DFT results

zirconium aluminum nitride (ZrAlN) [P31m], using the TiAlN cell parameters; DFT-PBE; average nearest-neighbor distance: 2.027 angstrom; Zr-site bond length averaged over the 3 nearest neighbours: 2.269 angstrom
ScGe2SbS5 [P3m1]; rVV10 (remark: doubtful); electron effective mass m*: 0.74 m0
GeZrO3 [Pm-3m]; hybrid DFT (HSE06); calculated smallest valence-to-conduction band gap at the same k-point: 2.851 eV
h-BN, uniaxial [1-100] strain of -0.8%; rev-vdW-DF2; electron effective mass m*: 0.52 m0
InGa2N3 [Imm2]; DFT-PBE; calculated smallest valence-to-conduction band gap at the same k-point: 0.566 eV
ordered Sn0.25Si0.75 [P-4m2]; DFT (LDA); C44: 57.89 GPa
pyrochlore Zr2Y2O7; r²SCAN+rVV10; volume per atom: 13.0 Å³/atom
AlGa2P2As [P3m1], at 2 gigapascals; HSE06@PBE; calculated smallest valence-to-conduction band gap at the same k-point: 2.495 eV
ordered CsI0.5Br0.5 [Fm-3m]; DFT-PBEsol; Voigt–Reuss–Hill shear modulus: 6.90 GPa; Hill-averaged Young's modulus: 17.75 GPa; C11: 26.91 GPa; C12: 7.42 GPa; C44: 5.45 GPa
intermetallic TiMo [Cmmm]; DFT-PBE (remark: without LO-TO splitting); highest-frequency Γ mode without LO–TO splitting: 228 1/cm
wurtzite SiGe [P63mc], +2% biaxial strain in the (0001) plane; DFT-PBEsol (remark: without LO-TO splitting); highest-frequency Γ mode without LO–TO splitting: 396 1/cm [experiment: Si0.5Ge0.5 (diamond-type random alloy, Fd-3m): highest zone-centre phonon = 490 cm⁻¹ (film, 300 K, Raman scattering)]
GaBAsSb [Pmm2]; MACE-MPA-0 (machine-learned potential) (remark: doubtful: it relaxed to a cell whose proportions differ from the given one's by over 8%); bulk modulus: 72 GPa
indium telluride (InTe), 2D sheet, -1% equibiaxial in-plane strain; DFT (LDA); energy relative to the unstrained structure: 1.581 meV per atom; average in-plane stress (tensile positive): -0.660 N/m
TaNb2N3 [P-3m1], at 7.5 GPa; DFT (r2SCAN); cell parameter a: 3.101 angstrom; c lattice constant: 7.562 angstrom; mass density: 10.78 g/cm^3; average nearest-neighbor distance: 2.179 angstrom; distance from niobium to the closest atom in its first coordination shell: 2.196 angstrom; maximum first-shell bond length around niobium: 2.210 angstrom
AlB3N2P2 [Pmm2]; MACE-MPA-0+D3(BJ) (machine-learned potential); volume per atom: 13.2 Å³/atom
magnesium zinc oxide (MgZn5O6) [R3]; SevenNet-0 (machine-learned potential); Voigt–Reuss–Hill shear modulus: 40.48 GPa; Hill-averaged Young's modulus: 110.1 GPa; C11: 186.5 GPa; C12: 111.2 GPa; C13: 94.86 GPa; C33: 200.8 GPa